First-principles data

monoclinic Ge$_2$Na$_2$S$_6$Zn (Cc) / DFT-HSE06 / lattice constant a 7.422 Å / lattice constant b 12.489 Å / lattice constant c 11.691 Å / cell angle β 102.67 degrees
rhombohedral F$_3$In (R-3c), using the r²SCAN-relaxed structure / G0W0 from PBE / calculated band gap 8.0 eV [experiment: band gap 8.2 eV]
tetragonal Fe2B (I4/mcm) / DFT-r2SCAN / cohesive energy 5.42 eV per atom
cotunnite-type Cl$_2$Sn / r2SCAN+rVV10, corrected for spin-orbit coupling / formation energy -1.2 eV/atom [experiment: formation enthalpy -328 kJ/mol (298 K)]
cubic AuIn$_2$ (Fm-3m) / vdW-DF3-opt2 / elastic constant C33 82.0 GPa / elastic constant C44 19.0 GPa / elastic constant C66 19.0 GPa
orthorhombic K$_2$PdSe$_{10}$ (Pbam) / vdW-DF3-opt2 / formation energy -0.4 eV/atom
C15 Laves phase TaV$_2$ / DFT-PBE / magnetic moment 0.0 μB/atom
monoclinic Cl$_2$NbS$_2$ (C2/m) / BLYP (remark: it relaxed far from the starting structure) / calculated band gap 1.6 eV [experiment: band gap 1.89 eV (single crystal, 298 K, indirect, optical absorption)]
inyoite (CaB$_3$O$_3$(OH)$_5$·4H$_2$O) / SCAN (remark: it relaxed far from the starting structure) / volume 8 Å³/atom
monoclinic BrFeO$_5$Te$_2$ (P2$_1$/c) / r2SCAN+D3 / formation energy -1.2 eV/atom
hexagonal IrSnZr (P-62c) / optB86b-vdW / formation energy -0.8 eV/atom
A15 GaV$_3$ / DFT-r2SCAN / formation energy -0.3 eV/atom
BaMnF4 (Cmc21) / DFT-HSE06 / isotropic shear modulus 23.2 GPa / isotropic Young's modulus 61.4 GPa / isotropic Poisson's ratio 0.320 / elastic constant C11 132 GPa / elastic constant C12 36.2 GPa / elastic constant C13 57.4 GPa
orthorhombic S$_3$Th$_2$ (Pnma) / DFT-HSE06 / formation energy -2.2 eV/atom [experiment: formation enthalpy -262 kcal/mol (298 K)]
ThCr2Si2-type As$_2$LaPd$_2$ / revPBE+D3 / longitudinal speed of sound 4.54 km/s / transverse speed of sound 2.31 km/s / Debye temperature 289 K [experiment: Debye temperature 261 K (ThCr2Si2 type, collapsed tetragonal, calorimetric)]
B2 ClTl / r2SCAN+rVV10 / electronic permittivity 5.17 [experiment: electronic permittivity 5.1 (CsCl type, infrared reflectivity oscillator fit)]
spinel Ga$_2$O$_4$Zn / r2SCAN0 / calculated least direct gap 5.94 eV
tetragonal OSTh (P4/nmm) / r2SCAN+D4 / lattice constant a 3.968 Å / lattice constant c 6.749 Å [experiment: a = 3.958, c = 6.747 Å (100 K, diffraction)]
Pb4V2O4(Se2O5)(SeO3)4 (Fdd2) / DFT-r2SCAN / cohesive energy 4.25 eV per atom
ilmenite BiNaO$_3$ (R-3) / r2SCAN0 / lattice constant a 5.520 Å / lattice constant c 15.822 Å [experiment: a = 5.567, c = 15.989 Å (ilmenite, powder neutron diffraction)]
YAG (Al$_5$O$_{12}$Y$_3$) (Ia-3d) / DFT-HSE06 / highest phonon at Γ with LO-TO splitting 871 cm⁻¹
BGO (Bi$_4$Ge$_3$O$_{12}$) / BLYP / bulk modulus 40 GPa
red bronze KMo$_3$O$_9$ / r2SCAN+rVV10 / spin moment of Mo 0.00 μB
KI (Fm-3m), on the r2SCAN+rVV10 structure / AFQMC (remark: in a supercell of 8 atoms, carried to the infinite crystal by the RPA) / volume 43 Å³/atom [experiment: volume 43.78 Å³/atom (diffraction)]
tetragonal SSiZr (P4/nmm) / DFT-HSE06 (remark: without LO-TO splitting) / highest zone-center phonon 345 cm-1 [experiment: highest zone-centre phonon 347 cm⁻¹ (tetragonal PbFCl-type, single crystal, 300 K, Raman spectroscopy)]
hexagonal O$_3$Pr$_2$, using the r²SCAN-relaxed structure / r2SCAN0 (remark: 4f levels left out) / calculated band gap 6.2 eV [experiment: band gap 3.9 eV (single crystal, optical absorption edge)]
cubic double perovskite Ba$_2$MgO$_6$W / r2SCAN+D4 / formation energy -3.1 eV/atom
galenobismutite (Bi$_2$PbS$_4$) / r2SCAN+D4 / formation energy -0.5 eV/atom
chalcopyrite As$_2$CdSi / DFT-HSE06 / calculated band gap 1.4 eV [experiment: band gap 1.55 eV (chalcopyrite, 298 K, direct)]
TiOCl (Pmmn) / HSEsol / bulk modulus 22 GPa [experiment: bulk modulus 31 GPa (orthorhombic layered oxyhalide, ambient-pressure phase, 300 K, synchrotron x-ray powder diffraction)]
cubic B$_6$Pr (Pm-3m) / DFT-r2SCAN / lattice constant a 4.140 Å [experiment: a = 4.135 Å (CaB6 type, single crystal, X-ray diffraction)]
YbVO4 (I41/amd) / rev-vdW-DF2 / calculated band gap 0.0 eV [experiment: optical gap 3.79 eV (at an unstated temperature, by optical absorption, on a single crystal)]